Simulation summary

[PBE+D3(BJ)] orthorhombic NbMo3S8 (Imm2), +0.5% (001) biaxial strain: a = 3.205 Å, b lattice parameter = 23.94 Å, c-axis lattice parameter = 5.520 Å, density = 4.996 g/cm³, mean nearest-neighbour distance = 2.408 Å, smallest first-neighbour distance of niobium = 2.436 Å
[PBEsol] SbFeO3 (R3c), +0.5% biaxial strain in the (0001) plane: a = 5.587 Å, c-axis lattice parameter = 13.81 Å, density = 6.018 g/cm³, mean nearest-neighbour distance = 1.954 Å, smallest first-neighbour distance of iron = 1.922 Å, distance from iron to the furthest atom in its first coordination sphere = 2.151 Å
[PBEsol] orthorhombic BiNbO4 (Pnna): a = 5.693 Å, b lattice parameter = 11.66 Å, c-axis lattice parameter = 4.992 Å, density = 7.334 g/cm³, mean nearest-neighbour distance = 1.950 Å; vs expt.: a = 5.683, b = 11.717, c = 4.985 Å (diffraction, on the paper's own axes); BiNbO4 (phase not stated): density = 7.297 g/cm³ (from XRD lattice parameters)
[PBE+D3(BJ)] hexagonal ordered In0.5Ga0.5S (P-6m2), under uniaxial strain of -1.2% in the [0001] direction: a = 3.733 Å, c-axis lattice parameter = 15.53 Å, density = 4.405 g/cm³, mean nearest-neighbour distance = 2.441 Å, smallest first-neighbour distance of gallium = 2.382 Å, distance from gallium to the furthest atom in its first coordination sphere = 2.448 Å
[PBE+U] orthorhombic Sr3CoVO7 (Aea2): a = 5.452 Å, b lattice parameter = 5.452 Å, c-axis lattice parameter = 21.13 Å
[PBEsol] tetragonal Zn4ZrSb2As2 (P4/mmm): a = 3.935 Å, c-axis lattice parameter = 12.68 Å, density = 6.310 g/cm³, mean nearest-neighbour distance = 2.653 Å, smallest first-neighbour distance of zinc = 2.611 Å, distance from zinc to the furthest atom in its first coordination sphere = 2.782 Å
[PBEsol] PtPdS4, 2D slab: a = 3.519 Å, b lattice parameter = 6.093 Å, mean nearest-neighbour distance = 2.370 Å, thickness between the outermost atoms = 2.447 Å, smallest first-neighbour distance of platinum = 2.370 Å, distance from platinum to the furthest atom in its first coordination sphere = 2.371 Å
[PBEsol] trigonal GaAlNP (P3m1), under 3 GPa pressure: a = 3.477 Å, c-axis lattice parameter = 11.54 Å, density = 3.893 g/cm³, mean nearest-neighbour distance = 2.054 Å, smallest first-neighbour distance of aluminum = 1.882 Å, distance from aluminum to the furthest atom in its first coordination sphere = 2.318 Å
[PBEsol] hexagonal MnCoGe (P6_3/mmc), +1% (0001) biaxial strain: a = 4.063 Å, c-axis lattice parameter = 4.998 Å, density = 8.668 g/cm³, mean nearest-neighbour distance = 2.397 Å, smallest first-neighbour distance of cobalt = 2.346 Å, distance from cobalt to the furthest atom in its first coordination sphere = 2.658 Å; vs expt.: unstrained MnCoGe (P63/mmc): a = 4.067, c = 5.284 Å (neutron diffraction)
[r2SCAN] monoclinic ZrTi3Si2Ge2 (Pm), +1.6% (010) biaxial strain: a = 5.226 Å, b lattice parameter = 3.639 Å, c-axis lattice parameter = 7.392 Å, density = 5.501 g/cm³, mean nearest-neighbour distance = 2.562 Å, smallest first-neighbour distance of zirconium = 2.683 Å
[PBEsol] LaAuCdCu (F-43m), at 2 GPa: a = 6.906 Å, density = 10.32 g/cm³, mean nearest-neighbour distance = 2.990 Å, smallest first-neighbour distance of cadmium = 2.990 Å, distance from cadmium to the furthest atom in its first coordination sphere = 2.990 Å, relative change in volume ΔV/V0 = -2.219 %
[PBEsol] cubic ordered Sc0.75In0.25N (Pm-3m): a = 4.516 Å, density = 5.511 g/cm³, mean nearest-neighbour distance = 2.258 Å
[PBEsol] orthorhombic MnFeNi2 (Pmmm), -1.5% (010) biaxial strain: a = 2.440 Å, b lattice parameter = 3.587 Å, c-axis lattice parameter = 4.875 Å, density = 8.882 g/cm³, mean nearest-neighbour distance = 2.423 Å, smallest first-neighbour distance of iron = 2.437 Å
[PBEsol] tetragonal Ta2Nb3CN4 (I4/mmm): a = 3.098 Å, c-axis lattice parameter = 22.15 Å, density = 11.07 g/cm³, mean nearest-neighbour distance = 2.166 Å
[PBE] Ni5Te8 (P-3m1): a = 7.848 Å, c-axis lattice parameter = 5.338 Å, density = 7.665 g/cm³, mean nearest-neighbour distance = 2.614 Å, smallest first-neighbour distance of tellurium = 2.607 Å, distance from tellurium to the furthest atom in its first coordination sphere = 2.662 Å
[PBE] SnPt2Se6, sheet: a = 3.788 Å, b lattice parameter = 19.58 Å, mean nearest-neighbour distance = 2.550 Å, thickness between the outermost atoms = 3.029 Å
[PBE] rhombohedral CdSn3S4 (R-3m), under uniaxial strain of +3% in the [0001] direction: a = 4.049 Å, c-axis lattice parameter = 40.95 Å, density = 5.112 g/cm³, mean nearest-neighbour distance = 2.878 Å, smallest first-neighbour distance of cadmium = 2.802 Å, distance from cadmium to the furthest atom in its first coordination sphere = 2.802 Å
[r2SCAN] In3Cu5O4 (Cm), at 2.5 GPa: a = 5.861 Å, b lattice parameter = 6.118 Å, c-axis lattice parameter = 10.26 Å, density = 6.556 g/cm³, mean nearest-neighbour distance = 1.913 Å, smallest first-neighbour distance of copper = 1.783 Å
[PBE] tetragonal ordered CdS0.5Te0.5 (P-4m2), +1% (110) biaxial strain: a = 4.438 Å, c-axis lattice parameter = 6.315 Å, density = 5.134 g/cm³, mean nearest-neighbour distance = 2.675 Å, smallest first-neighbour distance of sulfur = 2.623 Å, distance from sulfur to the furthest atom in its first coordination sphere = 2.623 Å
[PBE] LaNi6Si4 (P-6m2): a = 6.663 Å, c-axis lattice parameter = 3.780 Å
[PBEsol] ScAl5N6 (C2/m), +1% uniaxial strain along [010]: a = 5.045 Å, b lattice parameter = 8.861 Å, c-axis lattice parameter = 5.042 Å, density = 4.115 g/cm³, mean nearest-neighbour distance = 2.007 Å, smallest first-neighbour distance of scandium = 2.142 Å
[PBEsol] Ga4PAs3 (P3m1): a = 3.951 Å, c-axis lattice parameter = 13.03 Å, density = 5.040 g/cm³, mean nearest-neighbour distance = 2.413 Å
[PBEsol] orthorhombic Co2PtAl (Pmmm), +0.8% (100) biaxial strain: a = 2.642 Å, b lattice parameter = 3.625 Å, c-axis lattice parameter = 5.172 Å, density = 11.40 g/cm³, mean nearest-neighbour distance = 2.524 Å, smallest first-neighbour distance of cobalt = 2.475 Å
[PBEsol] α-Si3N4: a = 7.774 Å, c-axis lattice parameter = 5.635 Å, density = 3.160 g/cm³, mean nearest-neighbour distance = 1.732 Å, smallest separation between any silicon atom and another atom = 1.726 Å; vs expt.: a = 7.753, c = 5.618 Å (α, X-ray diffraction), density = 3.19 g/cm³ (α)
[PBE+D3(BJ)] trigonal In3GaSe2S2 (P3m1): a = 3.884 Å, c-axis lattice parameter = 16.24 Å, density = 4.980 g/cm³, mean nearest-neighbour distance = 2.555 Å, smallest first-neighbour distance of sulfur = 2.436 Å, distance from sulfur to the furthest atom in its first coordination sphere = 2.534 Å
[PBEsol] NaAgHgTe2 (P-4m2): a = 4.654 Å, c-axis lattice parameter = 6.821 Å, density = 6.594 g/cm³, mean nearest-neighbour distance = 2.880 Å
[PBE] tetragonal Sr3HfTi2O9 (P4/mmm), under 8 GPa pressure: a = 3.968 Å, c-axis lattice parameter = 11.80 Å, density = 6.085 g/cm³, mean nearest-neighbour distance = 2.111 Å, smallest first-neighbour distance of oxygen = 1.906 Å, distance from oxygen to the furthest atom in its first coordination sphere = 2.075 Å
[PBEsol] rhombohedral Ag3AsSe3 (R3c), +1.5% (0001) biaxial strain: a = 11.51 Å, c-axis lattice parameter = 8.199 Å, density = 6.734 g/cm³, mean nearest-neighbour distance = 2.505 Å, smallest first-neighbour distance of arsenic = 2.460 Å, distance from arsenic to the furthest atom in its first coordination sphere = 2.460 Å; vs expt.: unstrained Ag3AsSe3 (R3c): a = 11.299, c = 8.759 Å (diffraction)
[rev-vdW-DF2] monoclinic Pb3GeO4 (Cm), under 3 GPa pressure: a = 4.952 Å, b lattice parameter = 4.862 Å, c-axis lattice parameter = 11.10 Å, density = 9.429 g/cm³, mean nearest-neighbour distance = 2.127 Å
[PBE] rhombohedral ordered CdSe0.4Te0.6 (R3m): a = 4.566 Å, c-axis lattice parameter = 55.85 Å, density = 5.447 g/cm³, mean nearest-neighbour distance = 2.757 Å
[PBE] rhombohedral Pb2HfZrO6 (R3m), under 6 GPa pressure: a = 5.836 Å, c-axis lattice parameter = 14.45 Å, density = 9.122 g/cm³, mean nearest-neighbour distance = 2.114 Å, smallest first-neighbour distance of zirconium = 2.030 Å, distance from zirconium to the furthest atom in its first coordination sphere = 2.154 Å
[PBEsol] trigonal Sc2GaAlN4 (P3m1), +0.8% (0001) biaxial strain: a = 3.343 Å, c-axis lattice parameter = 20.85 Å, density = 3.993 g/cm³, mean nearest-neighbour distance = 1.976 Å, smallest first-neighbour distance of nitrogen = 1.872 Å, distance from nitrogen to the furthest atom in its first coordination sphere = 2.131 Å